Computed values

* wurtzite ZnO (space group P63mc, No. 186), +0.8% biaxial strain in the (0001) plane: GLLB-SC hole mass (harmonic mean over directions) 0.707 m_e [measured: unstrained ZnO (wurtzite, P63mc): hole mass 0.59 m_e]
* KYS2 (space group R-3m), at 6 GPa: r2SCAN volume 23.4 Å³ per atom [measured: KYS2 (R-3m) at ambient pressure: volume 25.54 Å³/atom (293 K, diffraction)]
* Pb1 Y1 Zn1 (space group F-43m, No. 216): LAK density of states within about 0.2 eV of the Fermi level 0.555 states/eV per atom, mean Fermi velocity 5.936 10⁵ m/s
* Ge1 Li1 Tl1 (space group F-43m, No. 216): vdW-DF-cx lowest optical phonon at the zone centre (negative if imaginary) 152.9 cm⁻¹
* C (space group Fd-3m), at 20 GPa: LDA volume 5.3 Å³ per atom [measured: C (Fd-3m) at ambient pressure: volume 5.67 Å³/atom (303 K, diffraction)]
* Sr2NH (space group R-3m), +1.2% uniaxial strain along [11-20]: PBEsol bulk modulus 43 GPa
* galena (PbS): PBEsol Poisson's ratio (Hill average) 0.268, longitudinal speed of sound in a polycrystal 3.668 km/s, transverse speed of sound in a polycrystal 2.064 km/s, elastic Debye temperature 231.7 K [measured: Poisson's ratio 0.28 (galena, isotropic mean value for mineral), longitudinal speed of sound 3.649 km/s (295 K, Voigt-Reuss-Hill average of measured elastic constants), transverse speed of sound 2.05 km/s (from the shear modulus and density), Debye temperature 227 K (cubic, single crystal)]
* SnGe (space group F-43m), +1.5% biaxial strain in the (001) plane: PBEsol volume 28.9 Å³ per atom
* ZnSiN2 (space group R3m), +1.5% biaxial strain in the (0001) plane, other dimensions held: PBE+D3(BJ) hole mass (harmonic mean over directions) 0.519 m_e, energy relative to the unstrained cell 6.171 meV/atom, mean in-plane stress, positive in tension 6.176 GPa
* Al2 C1 N1 Zr4 (space group P-3m1, No. 164): PET-MAD-S 1.6 (machine-learned potential) bulk modulus 124 GPa
* Li1 Na1 Se1 (space group F-43m, No. 216): PET-OMat-S (machine-learned potential) energy of mixing from Li2Se and Na2Se in the Fm-3m structure 62.66 meV/atom
* RuOsAl4 (space group Cmmm): PBEsol volume 13.7 Å³ per atom
* C2 Ta1 V1 W1 (space group R3m, No. 160): PET-OMat-S (machine-learned potential) shear modulus (Hill average) 137.3 GPa, Young's modulus (Hill average) 352.0 GPa, elastic constant C11 458.6 GPa, elastic constant C12 142.2 GPa, elastic constant C13 192.3 GPa, elastic constant C33 450.9 GPa
* rutile PtO2: PBEsol density of states within about 0.2 eV of the Fermi level 0.510 states/eV per atom
* NaI (space group Fm-3m), at 2 GPa: r2SCAN mean electron effective mass 0.27 electron masses
* zinc-blende InP (space group F-43m), -1% biaxial strain in the (110) plane: MACE-MPA-0 (machine-learned potential) energy relative to the unstrained cell 2.047 meV/atom, mean in-plane stress, positive in tension -1.231 GPa
* ScPbSe2 (space group P4/mmm): LAK (remark: doubtful: it includes the strain energy of another functional's geometry) energy of mixing from ScSe and PbSe in the Fm-3m structure 232.9 meV/atom
* γ-TiCu: r2SCAN volume 14.1 Å³ per atom [measured: volume 14.22 Å³/atom (diffraction)]
* cubic BaCl2: LDA shear modulus (Hill average) 14.32 GPa, Young's modulus (Hill average) 38.28 GPa, elastic constant C11 63.00 GPa, elastic constant C12 27.05 GPa, elastic constant C44 12.30 GPa
* hcp Zn, +1.2% uniaxial strain along [11-20]: PBE density of states within about 0.2 eV of the Fermi level 0.208 states/eV per atom, mean Fermi velocity 13.33 10⁵ m/s
* Al2 Ga1 N3 (space group I4/mmm, No. 139): PBEsol density 5.292 g/cm³, mean distance to the nearest neighbour 2.027 Å, lattice constant a 2.903 Å, lattice constant c 12.34 Å, mean distance from the Al site to its 6 nearest neighbours 2.049 Å
* Cs1 Na1 S1 (space group P4/nmm, No. 129): LDA hole mass (harmonic mean over directions) 1.188 m_e
* alpha-Mg, at 1 GPa: PBEsol (remark: doubtful) density of states within about 0.2 eV of the Fermi level 0.367 states/eV per atom
* cubic BAs (space group F-43m, No. 216), +1.6% biaxial strain in the (111) plane: BLYP volume 15.0 Å³ per atom [measured: unstrained BAs (F-43m): volume 13.63 Å³/atom (diffraction)]
* rock-salt KH: LDA mean electron effective mass 0.48 electron masses
* γ-TiAl, -3% biaxial strain in the (001) plane: EAM (force field) lowest optical phonon at the zone centre (negative if imaginary) 269.8 cm⁻¹
* InAlN2 (space group R3m), +1% biaxial strain in the (0001) plane: PBEsol elastic constant C33 328.0 GPa, elastic constant C44 62.86 GPa, energy relative to the unstrained cell 2.425 meV/atom, mean in-plane stress, positive in tension 3.243 GPa, Poisson's ratio (Hill average) 0.291, longitudinal speed of sound in a polycrystal 6.832 km/s
* rhombohedral KNbO3, -1.5% biaxial strain in the (0001) plane: PBEsol energy relative to the unstrained cell 5.831 meV/atom, mean in-plane stress, positive in tension -4.668 GPa
* Ca1 Se1 (space group P63/mmc, No. 194): LDA hole mass (harmonic mean over directions) 0.390 m_e
* beta-cristobalite SiO2 (space group I-42d, No. 122), at 2 GPa: PET-OMat-S (machine-learned potential) volume 14.4 Å³ per atom [measured: SiO2 (P3221) at ambient pressure: volume 12.56 Å³/atom (298 K, diffraction)]
* Mg1 Rh1 (space group Pm-3m, No. 221), on the lattice of RhAl: PBE computed band gap 0.00 eV
* ordered Mg0.75Zn0.25O (space group Pm-3m, No. 221): rigid-ion Morse (force field) energy of mixing from MgO and ZnO in the Fm-3m structure 2.529 meV/atom